DFT results

crystal	symmetry	case	observed	theory	remark	result
SrAuSi3	I4mm	Ag substituting for Au, 1 in 5	-	DFT (PBEsol)	-	ΔE_sub 0.9 eV
LaGa6	P4/nbm	-	-	r2SCAN meta-GGA	doubtful	electronic density of states near the Fermi level (within about 0.4 eV) 0.137 states/eV per atom
TiMn₂	No. 194	Hf_{Ti} defect, doped with 25% hafnium	-	r2SCAN meta-GGA	-	electronic density of states near the Fermi level (within about 0.4 eV) 1.185 states/eV per atom
NiCoPd₆	No. 123	-	-	r2SCAN meta-GGA	-	electronic density of states near the Fermi level (within about 0.4 eV) 1.132 states/eV per atom; degree of spin polarisation around E_F -54.42 %; max. atomic spin moment m_s 2.236 Bohr magnetons
Bi₂Sb₂Se₃Te₃	No. 6	2D form, 2-layer	-	PBE+D3(BJ)	-	⟨d_NN⟩ 2.908 angstrom; thickness excluding van der Waals radii 17.54 angstrom; average interlayer spacing 9.890 angstrom
Fe₂PtNi₉	No. 123	-	-	DFT (PBEsol)	-	net spin moment 1.0 Bohr magnetons per atom
InGa₂PAs₂	No. 156	(112̄0)-oriented surface, film thickness 8.2 Å	-	PBE0	-	calculated VBM–CBM gap 2.5 eV
ordered In₀.₅Ga₀.₅Se	No. 12	2D form, 3-layer	-	PBE+D3(BJ)	-	calculated lowest direct band-gap energy E_dir 0.967 eV
ReSTe	No. 216	(001)-oriented surface, film thickness 15.3 Å	-	r2SCAN meta-GGA	doubtful: it includes the strain energy of another functional's geometry	surface formation energy 0.6 J m⁻²
Sb₃As	No. 160	-	-	DFT-LDA	doubtful: the cell and its end members may not have kept one structure	ΔH_mix from the R3̄m end members Sb and As 6.865 meV/atom
Li₂NbBiO₆	No. 148	(112̄0)-oriented surface, film thickness 5.2 Å	-	DFT (PBEsol)	-	calculated VBM–CBM gap 1.2 eV
zinc-blende Si₀.₅Ge₀.₅	-	-	-	r2SCAN meta-GGA	-	G_VRH 63.73 GPa; E_VRH 153.4 GPa; elastic stiffness c11 150.3 GPa; elastic stiffness c12 54.15 GPa; elastic stiffness c44 76.97 GPa; ν_VRH 0.203
wurtzite ZnO	P63mc	(10-10) surface, 14.2 Å film	ionisation energy = 8 eV ((10-10) face)	r²SCANh+D4	-	VBM depth below vacuum 6.6 eV
ordered MoS₁.₅Se₀.₅	No. 11	2D form, 1L nanosheet	-	PET-MAD-S 1.6+D3(BJ) (machine-learned potential)	-	cleavage energy E_cl 0.4 J m⁻²
K₃TaNb₂O₉	No. 38	neutral V_{K} defect (site 2 of 2), 30-atom cell, chemical potentials of the pure elements	-	r2SCAN meta-GGA	doubtful: it includes the strain energy of another functional's geometry	E_f 5.0 eV
orthorhombic tridymite (silica)	No. 20	-	volume = 15.08 Å³/atom (diffraction)	MACE-MPA-0 (machine-learned potential)	-	volume per atom 16 Å3/atom